DFT results

r²SCAN+rVV10 gives orthorhombic CaLiAs (Pnma) a bulk modulus of 47 GPa.

r²SCAN+rVV10 gives monoclinic ordered IrAs<sub>0.5</sub>P<sub>1.5</sub> (P2<sub>1</sub>) a formation energy of -0.7 eV/atom.

r²SCAN predicts that NiZn2Al (Pm) has a formation energy of -0.3 eV/atom.

r²SCAN+rVV10 predicts that Hg3Bi2P4 (P31m) has a density of 8.15 g/cm³, an energy above competing phases of 145 meV/atom and a cohesive energy of 2.24 eV/atom.

r²SCAN predicts that monoclinic Sn<sub>2</sub>MoNb (P2<sub>1</sub>) has a volume of 19 Å³/atom.

Boltzmann equation in r²SCAN+rVV10 gives cubic TlRbGe<sub>2</sub>Te<sub>3</sub> (P2<sub>1</sub>3) (temperature: 300) a mean width of the phonons, as a share of their frequency, at 300 K by the Boltzmann equation in r2SCAN of 11.04 %.

the study of a defect (r²SCAN, against HSE06's band edges) gives an O-on-N antisite (O<sub>N</sub>) in trigonal AlBe<sub>2</sub>O<sub>2</sub>N (P-3m1) a defect's formation energy in mid-gap, under the growth that favours it of 0.85 eV.

HSE06 gives cubic CeBa<sub>6</sub>O<sub>8</sub> (Fm-3m) a calculated band gap of 4.2 eV.

r²SCAN predicts that BaNi2Cu2Au2ZnSn2 (P-6m2) has a volume of 18 Å³/atom.

r²SCAN gives orthorhombic ordered Sn<sub>0.875</sub>Ge<sub>0.125</sub>O<sub>2</sub> (Immm) a shear modulus of 101 GPa and a Young's modulus of 261 GPa.

r²SCAN+rVV10 gives rhombohedral bismuth trisulfide (R-3m) a volume of 26 Å³/atom. When Bi2S3 (Pnma) is measured, the volume is 25.36 Å³/atom (diffraction).

r²SCAN gives GaTaO2 (Cmcm) a formation energy of -1.9 eV/atom.

r²SCAN+rVV10 predicts that monoclinic Cr<sub>3</sub>ScAs<sub>3</sub> (C2/m) has a volume of 18 Å³/atom.

r²SCAN+rVV10 gives trigonal magnesium tellurite (P-31c) a formation energy of -1.9 eV/atom.

r²SCAN+rVV10 predicts that KCd4BiAs4 (P2/m) has a magnetic moment of 0.0 μB/atom.

r²SCAN+U gives CoCrZrO5 (Cc) a volume of 11 Å³/atom.